Simulation summary

Zn<sub>5</sub>NiO<sub>6</sub> (zinc nickel oxide) (No. 12), [100]–[010] shear strain: +4.5%; HSE06 hybrid DFT; calculated E<sub>gap</sub> 2.65 eV
CsVF3 (Pm-3m); HISS; cell volume per atom 15.6 Å3/atom
LaAgAs (lanthanum silver arsenide) (No. 194); optB88-vdW (remark: without LO-TO splitting); top zone-centre optical mode 192 cm-1
Li<sub>2</sub>TiF<sub>6</sub> (lithium titanium fluoride) (No. 162); HSE06 hybrid DFT; calculated E<sub>gap</sub> 6.99 eV
InCdGaF<sub>6</sub> (indium cadmium gallium fluoride) (No. 149); PET-MAD-S 1.6 (machine-learned potential); formation energy -2.52 eV/atom
HfAsP (P4/nmm); DFT (PBEsol); ρλ perpendicular to the c-axis 11.02 10⁻¹⁶ Ω m²; ρ × λ parallel to the c axis 42.93 10⁻¹⁶ Ω m²; Poisson's ratio ν<sub>H</sub> in the Hill approximation 0.308; longitudinal wave speed c<sub>L</sub> in a polycrystal 4.755 km s⁻¹; transverse elastic wave velocity in the polycrystal 2.507 km s⁻¹; Θ<sub>D</sub> (elastic) 324.9 K
Mg3Rh2Au (Cmmm); AM05; density of electronic states g(E) within roughly 0.2 eV on either side of the Fermi level 0.243 states/eV per atom
BaS<sub>3</sub>Si (No. 12); DFT (PBEsol); static ε<sub>r</sub> 13.9
intermetallic BaMn<sub>2</sub>Bi<sub>2</sub> (No. 164); HSE06 hybrid DFT (remark: not the ground state); formation energy -0.53 eV/atom
GeNiSiZr (No. 31); WC; density of electronic states g(E) within roughly 0.2 eV on either side of the Fermi level 0.273 states/eV per atom
ordered Ca<sub>0.8</sub>Ba<sub>0.2</sub>Te (No. 139); optB88-vdW; CBM effective mass 0.30 mₑ
MgLiVO<sub>4</sub> (magnesium lithium vanadium oxide) (No. 63); PET-MAD-S 1.6 (machine-learned potential); cell volume per atom 10.7 Å3/atom [experimental value: volume 10.80 Å³/atom (293 K, diffraction)]
Bi<sub>3</sub>Br<sub>2</sub>ISr<sub>6</sub> (No. 12), +3% (001) biaxial strain; r2SCAN+D3(BJ); calculated minimum direct energy gap 1.235 eV
AgO<sub>3</sub>Te (No. 11); DFT (PBEsol); formation energy -0.73 eV/atom
Ge<sub>2</sub>SrTe<sub>3</sub> (No. 164); r2SCAN meta-GGA (remark: without LO-TO splitting); top zone-centre optical mode 160 cm-1
Ag<sub>3</sub>AuSe<sub>2</sub> (silver gold selenide) (No. 155), uniaxially strained by +1% along [11-20]; DFT (PBEsol); calculated E<sub>gap</sub> 0.00 eV [experimental value: unstrained Ag3AuSe2 (I4132): band gap 0.9 eV (powder, diffuse reflectance)]
Co<sub>3</sub>Fe<sub>3</sub>Si<sub>3</sub>Ta<sub>2</sub>Ti (No. 44); rVV10 (remark: doubtful: it includes the strain energy of another functional's geometry); alloy formation enthalpy from the F-43m parent compounds TiFeCoSi and TaFeCoSi 2.373 meV/atom
AgIn<sub>2</sub>BiI<sub>6</sub> (silver indium bismuth iodide) (No. 146); AM05; CBM effective mass 0.44 mₑ
ordered Ga<sub>0.4</sub>Al<sub>0.6</sub>N (No. 160), -3.6% (0001) biaxial strain; HSE06 hybrid DFT; calculated minimum direct energy gap 4.361 eV [experimental value: Ga0.4Al0.6N (alloy, P63mc): band gap 5.0 eV (film, 10 K, band-edge photoluminescence peak)]
CdVPd2 (P4/mmm); PET-OMAD-S (machine-learned potential); G<sub>VRH</sub> 60.92 GPa; Hill Young's modulus E<sub>H</sub> 162.5 GPa; C<sub>11</sub> 251.8 GPa; C<sub>12</sub> 100.9 GPa; C<sub>13</sub> 134.5 GPa; C<sub>33</sub> 222.4 GPa
YWN3 (Cmcm); DFT (PBEsol); formation energy -1.08 eV/atom
BaCu<sub>2</sub>GeS<sub>4</sub> (No. 152), +1.6% (0001) biaxial strain; DFT-LDA; calculated E<sub>gap</sub> 0.92 eV [experimental value: unstrained BaCu2GeS4 (P3121): band gap 2.47 eV (powder)]
MgLu<sub>2</sub>CoO<sub>6</sub> (magnesium lutetium cobalt oxide) (No. 148); MS-B86bl; net magnetization 0.10 μB per atom
ordered MgS<sub>0.8</sub>Te<sub>0.2</sub> (No. 119); HSE06 hybrid DFT; calculated minimum direct energy gap 2.836 eV; direction-averaged hole mass m<sub>h</sub> (harmonic mean) 0.593 mₑ
intermetallic ZrPtCu<sub>2</sub> (No. 123); DFT (PBEsol) (remark: doubtful); average Fermi velocity 2.694 10⁵ m/s
ordered Al<sub>0.5</sub>In<sub>0.5</sub>P<sub>0.25</sub>As<sub>0.25</sub>Sb<sub>0.5</sub> (No. 42); HSEsol; calculated E<sub>gap</sub> 0.91 eV
intermetallic Ru<sub>2</sub>Cu (No. 139), lattice fixed to that of Ru<sub>2</sub>Pt; r2SCAN meta-GGA; e-ph resistivity at room temperature (I ∥ ab) 8.961 μΩ·cm; phonon-limited electrical resistivity ρ<sub>c</sub> at room temperature 15.61 μΩ·cm; electron MFP at room temperature 6.596 nm
intermetallic Ir<sub>2</sub>CuAl (No. 99); PET-MAD-S 1.6 (machine-learned potential); cell volume per atom 13.3 Å3/atom
Na2CdF6 (Fm-3m); DFT-LDA (remark: doubtful: a missing or small moment may come from starting with too little spin, or none); density of electronic states g(E) within roughly 0.2 eV on either side of the Fermi level 0.705 states/eV per atom
IrPdSi (iridium palladium silicide) (No. 216); r2SCAN meta-GGA; C<sub>44</sub> 58.35 GPa; Poisson's ratio ν<sub>H</sub> in the Hill approximation 0.337; longitudinal wave speed c<sub>L</sub> in a polycrystal 5.303 km s⁻¹; transverse elastic wave velocity in the polycrystal 2.628 km s⁻¹; Θ<sub>D</sub> (elastic) 356.8 K
CaRh<sub>2</sub>O<sub>6</sub> (calcium rhodium oxide) (No. 162); DFT (PBEsol); cell volume per atom 12.4 Å3/atom
NaPbIrH<sub>6</sub> (sodium lead iridium hydride) (No. 156); optB88-vdW; formation energy -0.21 eV/atom